DFT results

Q: What does DFT-r2SCAN give for C1 Ru6 Ti2 [No. 225]?
A: The lattice parameter along the a axis is 7.818 Å, the density ρ is 9.927 g/cm3 and the avg. NN distance rNN is 2.190 Å.

Experimentally, Cs2 F5 Mn1 (P4/mmm) has a = 6.42, c = 4.229 Å (298 K, X-ray diffraction).
Q: What does DFT-PBEsol give for Cs2 F5 Mn1 [No. 123] (remark: not the ground state)?
A: The lattice parameter along the a axis is 6.285 Å, the c-axis lattice parameter is 4.270 Å, the density ρ is 4.093 g/cm3 and the avg. NN distance rNN is 2.206 Å.

Q: What does DFT-HSE06 give for Al1 B8 In1 P6 Sb4 [No. 6] (ε_[010] = -2%, uniaxial)?
A: The lattice parameter along the a axis is 6.179 Å, the length of lattice vector b is 3.483 Å, the c-axis lattice parameter is 14.99 Å, the density ρ is 4.684 g/cm3, the avg. NN distance rNN is 2.060 Å and the shortest Sb–neighbor distance in the first coordination shell is 2.184 Å.

Task: estimate the DFT-HSE06 result for C2 Ni1 O6 Pb1 [No. 166] (pressurized to 2.5 GPa).
Answer: lattice parameter along the a axis 4.925 Å, c-axis lattice parameter 16.21 Å, density ρ 5.646 g/cm3, avg. NN distance rNN 1.510 Å, shortest C–neighbor distance in the first coordination shell 1.278 Å and longest C–neighbour distance in the first coordination sphere 1.278 Å

Q: What does DFT-PBEsol give for Ir3 La2 Mn1 P4 [No. 115]?
A: The lattice parameter along the a axis is 4.161 Å, the c-axis lattice parameter is 9.451 Å, the density ρ is 10.49 g/cm3 and the avg. NN distance rNN is 2.515 Å.

Q: What does DFT-r2SCAN give for Al6 B1 P7 [No. 160]?
A: The lattice parameter along the a axis is 3.786 Å, the c-axis lattice parameter is 65.30 Å, the density ρ is 2.394 g/cm3 and the avg. NN distance rNN is 2.282 Å.

When C4H10F4GeS2 (P21/c) is measured, a = 7.115, b = 11.182 Å (single crystal, 120 K, single-crystal X-ray diffraction, on the paper's own axes).
Task: estimate the r²SCAN+D3(BJ) result for C4H10F4GeS2 [No. 14] (pressurized to 4.5 GPa).
Answer: lattice parameter along the a axis 6.555 Å, length of lattice vector b 10.75 Å, c-axis lattice parameter 11.18 Å, density ρ 2.520 g/cm3, avg. NN distance rNN 1.316 Å and shortest C–neighbor distance in the first coordination shell 1.081 Å

Task: estimate the HSE06+D3 result for Al1 As2 B3 N2 [No. 25].
Answer: lattice parameter along the a axis 3.124 Å, length of lattice vector b 6.854 Å, c-axis lattice parameter 5.421 Å, density ρ 3.394 g/cm3 and avg. NN distance rNN 1.734 Å